crystal & symmetry & theory & result & measured \\
\hline
Fr3KHg2F9 & P-3m1 & r²SCAN & avg. spin mag. moment per Hg (own + induced) 0.35 μB & - \\
Sn2SiS4 & P21/c & r2SCAN+rVV10 & average QTAIM atomic volume of Sn 25.4 Å³; average QTAIM atomic volume of Si 5.5 Å³; average QTAIM atomic volume of S 30.0 Å³ & - \\
CaRh$_{5}$Sb$_{2}$ & No. 71 & r²SCAN & elastic tensor component C$_{44}$ 40.6 GPa; elastic tensor component C$_{55}$ 77.2 GPa; elastic tensor component C$_{66}$ 43.9 GPa & - \\
Rb$_{2}$La$_{2}$CeO$_{6}$ & No. 12 & r2SCAN with spin–orbit coupling & valence-band spin-splitting energy 0.00 meV; spin-splitting coefficient α$_{VB}$ 0.00 eV Å; energy separation of the spin-split conduction bands 0.00 meV; SOC-induced spin-splitting parameter α (conduction band) 0.00 eV Å & - \\
ScMnGe2 & Pbam & r²SCAN & K$_{0}$ 84 GPa & - \\
VCl$_{5}$ & No. 2 & r2SCAN+rVV10 & elastic tensor component C$_{44}$ 8.7 GPa; elastic tensor component C$_{55}$ 6.1 GPa; elastic tensor component C$_{66}$ 7.0 GPa; elastic tensor component C$_{14}$ 1.6 GPa; elastic tensor component C$_{15}$ 0.4 GPa; elastic tensor component C$_{16}$ 0.1 GPa & - \\
PbCrO4 & Pnma & r²SCAN & r2SCAN band gap without spin-orbit coupling 2.07 eV & PbCrO4 (monazite, monoclinic P21/n, P21/c): band gap = 2.3 eV (optical absorption) \\
YAu4Al2 & Pnma & r²SCAN & distance between the nearest gold and aluminum atoms 2.56 angstrom; distance between the nearest yttrium and gold atoms 3.07 angstrom & - \\
BaCaGeSe4 & P21/m & r2SCAN+rVV10 shifted to the HSE06 gap & calculated excess of the optical onset over the energy gap 0.18 eV; threshold energy for direct absorption of 10 per micrometer 3.39 eV; direct absorption coefficient at 589 nm 0.00 per μm; maximum theoretical PV efficiency for a 0.5-micrometer-thick absorber (direct absorption only) 9.1 % & - \\
Ag$_{3}$Au$_{2}$Bi$_{2}$ & No. 12 & r²SCAN & Ag 4d projected DOS at the Fermi level (states/eV per Ag atom) 0.041; Au 5d projected DOS at the Fermi level (states/eV per Au atom) 0.075; Bi 6s projected DOS at the Fermi level (states/eV per Bi atom) 0.023; Bi 6p projected DOS at the Fermi level (states/eV per Bi atom) 0.56 & - \\
Sr$_{2}$NiIr$_{2}$ & No. 71 & r²SCAN & volume per atom 21.8 A^3/atom & - \\
SrPt$_{3}$Rh$_{4}$O$_{12}$ & No. 204 & r²SCAN & imaginary dielectric function ε$_{2}$ (interband only) at 3 eV 7.8; imaginary dielectric function ε$_{2}$ (interband only) at 5 eV 5.6 & - \\
Ti$_{2}$Sb & No. 129 & r²SCAN & maximum sphere-projected spin moment 0.88 μB & - \\
Sc$_{2}$TiNiCu$_{2}$Al$_{3}$ & No. 38 & r²SCAN & EFG V$_{zz}$ (Cu) 3.49 ×10²¹ V/m²; Cu quadrupolar asymmetry parameter η$_{Q}$ 0.18; Cu NQCC (absolute value) 18.6 MHz; highest nuclear quadrupole resonance frequency of copper 9.34 MHz & - \\
Pd$_{3}$Au$_{2}$Ga$_{8}$ & No. 65 & r²SCAN & imaginary dielectric function ε$_{2}$ (interband only) at 3 eV 12; imaginary dielectric function ε$_{2}$ (interband only) at 5 eV 5.3 & - \\
Zn$_{2}$MnTaO$_{6}$ & No. 1 & r2SCAN+U & electron effective mass at 20° from the c axis 0.74 m_e; effective electron mass at 20° to the a direction 0.87 m_e & - \\